First-principles data

crystal & space group & case & method & remark & theoretical band gap [eV] & measured \\
\hline
HfZrO₄ (HZO) & P2₁/c & - & HSE06@PBE & - & 5.6 & - \\
h-boron nitride & - & - & HSE & - & 4.8 & band gap = 6.4 eV (hexagonal, approximate) \\
Ge₃Si₃N₈ & Pm & - & HSE06@PBE & - & 4.6 & - \\
Ge₂P₂Te & - & 2D sheet, +1.2% in-plane biaxial strain & LDA & - & 0.0 & - \\
NbPtS₄ & P3̄m1 & - & r²SCAN+rVV10 & - & 0.0 & - \\
TiS₂ (titanium disulfide) & - & 2D sheet & GFN1-xTB (tight binding) & - & 0.5 & - \\
MnCl₂ (manganese(II) chloride) & C2/m & - & rev-vdW-DF2 & - & 1.7 & - \\
LaLuO₃ (lanthanum lutetium oxide) & P3m1 & - & GW (G0W0 from PBE) & doubtful: the result may have an error that comes from the set-up or the analysis & 4.7 & LaLuO3 (Pnma): optical gap = 5.6 eV (at an unstated temperature, on a single crystal) \\
InGa₃P₄ & P4̄3m & using the InGa₃As₄ cell parameters & GGA-PBE & - & 0.2 & - \\
AuAgSn₈ & C222 & using the AuCuSn₈ cell parameters & optB88-vdW & - & 0.0 & - \\
NaBiS₂ (sodium bismuth sulfide) & R3̄m & - & GW (G0W0 from PBE) & - & 2.1 & NaBiS2 (alloy, Fm-3m): band gap = 1.4 eV (nanostructure, optical absorption) \\
MnRh₂NiAl₄ & Cmmm & - & PW91 & - & 0.0 & - \\